[MACE-MPA-0+D3(BJ) (machine-learned potential)] Cd3S2Se in P3m1: formation energy = -0.64 eV per atom
[SCAN] Ga2AlAs3 in Cm (remark: doubtful: it includes the strain energy of another functional's geometry): formation energy = -0.44 eV per atom
[PBE] AgSrAsS3 in Cc: formation energy = -0.77 eV per atom
[LDA] paraelectric LiNbO3 in R-3c: formation energy = -2.88 eV per atom; vs experimental value: LiNbO3 (R3c): formation enthalpy = -1338 kJ/mol, or -2.774 eV/atom
[optB88-vdW] MoWO5 in I4mm: formation energy = -2.07 eV per atom
[r2SCAN+D3(BJ)] diantimony tritelluride (Sb2Te3) in Immm: formation energy = 0.02 eV per atom; vs experimental value: Sb2Te3 (rhombohedral, R-3m): formation enthalpy = -56.5 kJ/mol (298 K)
[r²SCAN] NiPt in P-6m2: formation energy = -0.04 eV per atom; vs experimental value: NiPt (P4/mmm): formation enthalpy = -19 kJ/mol (298 K, calorimetry)
[PBEsol] ThSbS in P4/nmm: formation energy = -1.41 eV per atom